{"compound": "ScTaP2", "space_group": "No. 123", "system": "at the lattice parameters of ScZrP2", "method": "PBEsol", "electronic density of states near the Fermi level (within about 0.2 eV) [states/eV per atom]": 0.532, "⟨vF⟩ [10⁵ m/s]": 6.402}
{"compound": "Pd (palladium)", "space_group": "No. 229", "method": "PBEsol", "electronic density of states near the Fermi level (within about 0.2 eV) [states/eV per atom]": 1.249, "⟨vF⟩ [10⁵ m/s]": 4.896}
{"compound": "WAlS4", "space_group": "No. 65", "method": "r2SCAN+rVV10", "electronic density of states near the Fermi level (within about 0.2 eV) [states/eV per atom]": 0.573}
{"compound": "NbSn2Se2S4", "space_group": "No. 12", "system": "under biaxial strain of +1.5% in the (001) plane, other dimensions fixed", "method": "TM", "electronic density of states near the Fermi level (within about 0.2 eV) [states/eV per atom]": 0.273}
{"compound": "Heusler TiCo2Sn", "space_group": "Fm-3m", "system": "+1.5% biaxial strain in the (110) plane", "method": "PBEsol", "electronic density of states near the Fermi level (within about 0.2 eV) [states/eV per atom]": 0.416, "⟨vF⟩ [10⁵ m/s]": 2.684, "spin polarization near EF [%]": 32.41, "largest local magnetic moment (spin contribution) [Bohr magnetons]": 1.022, "total energy per atom referenced to zero strain [meV atom⁻¹]": 5.752, "mean biaxial stress (tension positive) [GPa]": 4.641, "lab value": "unstrained TiCo2Sn (Fm-3m): ordered moment = 1.03 μB (for Co, Moment per Co)"}
{"compound": "Lu2InSi2", "space_group": "No. 71", "method": "SCAN+rVV10", "electronic density of states near the Fermi level (within about 0.2 eV) [states/eV per atom]": 0.407}
{"compound": "LuFeNO", "space_group": "No. 123", "method": "PBEsol+SOC", "electronic density of states near the Fermi level (within about 0.2 eV) [states/eV per atom]": 0.685, "largest local magnetic moment (spin contribution) [Bohr magnetons]": 3.412, "largest single-atom μ_orb (magnitude) [Bohr magnetons]": 0.090}
{"compound": "Ta4C3P", "space_group": "No. 166", "method": "LDA", "electronic density of states near the Fermi level (within about 0.2 eV) [states/eV per atom]": 0.394}